Simulation summary

| Formula | Symmetry | System | Theory | Remark | Result | measured |
|---|---|---|---|---|---|---|
| (110)-oriented AsPdSe surface | P213 | t_film = 4.3 Å | WC | doubtful: it includes the strain energy of another functional's geometry | surface energy σ 0.82 J m-2 | - |
| InScTe3 | Cm | - | PBE+D3(BJ) | - | unit-cell parameter a 7.196 Å; b 4.171 Å; lattice constant c 10.23 Å; crystal density 6.047 g/cm^3; average distance from each atom to its closest neighbor 2.877 Å; In–neighbour distance averaged over the 6 closest atoms 3.012 Å | - |
| CdZn2SSe2 | Cm | (010) surface, 6.1 Å film | DFT (PBE) | - | surface energy σ 0.33 J m-2 | - |
| (11-20)-oriented HgMg2Te5Zn2 surface | R3m | t_film = 9.0 Å | revPBE+D3(BJ) | - | ionization potential 5.33 eV | - |
| beta-dipotassium carbonate | - | neutral oxygen vacancy (site 2 of 2), 36-atom cell, chemical potentials of the pure elements | DFT (PBEsol) | - | defect formation enthalpy ΔH_f 4.81 eV | - |
| GeRu4Si3 | R3 | manganese atom occupying a ruthenium lattice site (next to 1 Ge, 6 Ru and 6 Si), dopant: Mn, 25% | DFT (PBE) | - | total spin moment per cell 1 Bohr magnetons; largest local spin magnetic moment μ_spin 1.140 Bohr magnetons | - |
| Pt | - | (001) film, about 10 Å thick | r2SCAN meta-GGA | - | mean density of states in a window of roughly ±0.2 eV centred on E_F 1.736 states/eV per atom | - |
| Fe5Co | Cmmm | (010) surface, 4.0 Å film | r2SCAN meta-GGA | - | total magnetic moment per atom 2.67 μB per atom | - |
| Ga2O3 | - | (0001) film, about 9 Å thick | DFT (PBE) | - | E_vac − E_CBM 4.17 eV | - |
| AlInN3Sc | P3m1 | neutral nitrogen self-interstitial, 24-atom cell, chemical potentials of the pure elements | rSCAN | doubtful: it includes the strain energy of another functional's geometry | defect formation enthalpy ΔH_f 3.29 eV | - |
| wurtzite aluminum arsenide | P63mc | beryllium atom occupying an aluminum lattice site, 1 of 18 replaced | r2SCAN meta-GGA | doubtful | substitution energy 1.50 eV | - |
| rutile HfO2 | P42/mnm | (001) surface, 6.4 Å film | HSE06@PBE | - | calculated E_g 5.84 eV | bulk HfO2 (monoclinic, P21/c): band gap = 5.7 eV |
| (100)-oriented MnP-type nickel monosilicide surface | Pnma | t_film = 5.2 Å | DFT (PBE) | - | mean density of states in a window of roughly ±0.2 eV centred on E_F 0.731 states/eV per atom | - |
| (010)-oriented GaIn3P4 surface | Cm | t_film = 10.2 Å | r2SCAN meta-GGA | - | average distance from each atom to its closest neighbor 2.444 Å; extent of the slab's atomic coordinates along the surface normal 8.790 Å; shortest interatomic distance 2.322 Å | - |
| PtInSn | Pmmn | - | DFT (PBEsol) | - | formation enthalpy -0.50 eV atom⁻¹ | - |
| C2SiZr | P3m1 | hafnium atom occupying a zirconium lattice site (site 1 of 2), 1 of 8 replaced | PET-MAD-S 1.6 (machine-learned potential) | - | substitution energy -0.23 eV | - |
| alpha-potassium hydrogen difluoride | I4/mcm | - | DFT (PBEsol) | - | V/N 13.3 Å³/atom | volume = 13.68 Å³/atom (diffraction) |
| (010)-oriented MgO4Zn3 surface | Cm | t_film = 6.5 Å | DFT (PBEsol) | - | average distance from each atom to its closest neighbor 1.905 Å; extent of the slab's atomic coordinates along the surface normal 5.003 Å; shortest interatomic distance 1.863 Å | - |
| AsCd2I | R3m | neutral antisite arsenic on the iodine sublattice, 28-atom cell, chemical potentials of the pure elements | DFT (PBE) | doubtful: it includes the strain energy of another functional's geometry | defect formation enthalpy ΔH_f 1.08 eV | - |
| (0001)-oriented alpha-quartz silicon dioxide surface | - | t_film = 9.1 Å | r2SCAN meta-GGA | - | calculated E_g (direct) 4.363 eV | bulk SiO2 (P42/mnm): optical gap = 8.75 eV (single crystal, 290 K, optical absorption threshold) |
| (100)-oriented Ga2NaZn2 surface | I4/mmm | t_film = 5.9 Å | PET-MAD-S 1.6 (machine-learned potential) | - | surface energy σ 0.74 J m-2 | - |
| Al5As4P | R3m | germanium atom occupying a phosphorus lattice site, 1 of 4 replaced | LAK | doubtful: the moment doesn't fit the electron count, so bands are partly filled on this k-mesh | total spin moment per cell 0.830 Bohr magnetons; largest local spin magnetic moment μ_spin 0.206 Bohr magnetons | - |
| (10-10)-oriented C2TaV surface | R-3m | t_film = 3.5 Å | PET-MAD-S 1.6 (machine-learned potential) | - | surface energy σ 2.94 J m-2 | - |
| cotunnite-type CaH2 | Pnma | Cu substituting for Ca, 1 in 8 | r2SCAN meta-GGA | - | total spin moment per cell 0.999 Bohr magnetons; largest local spin magnetic moment μ_spin 0.332 Bohr magnetons | - |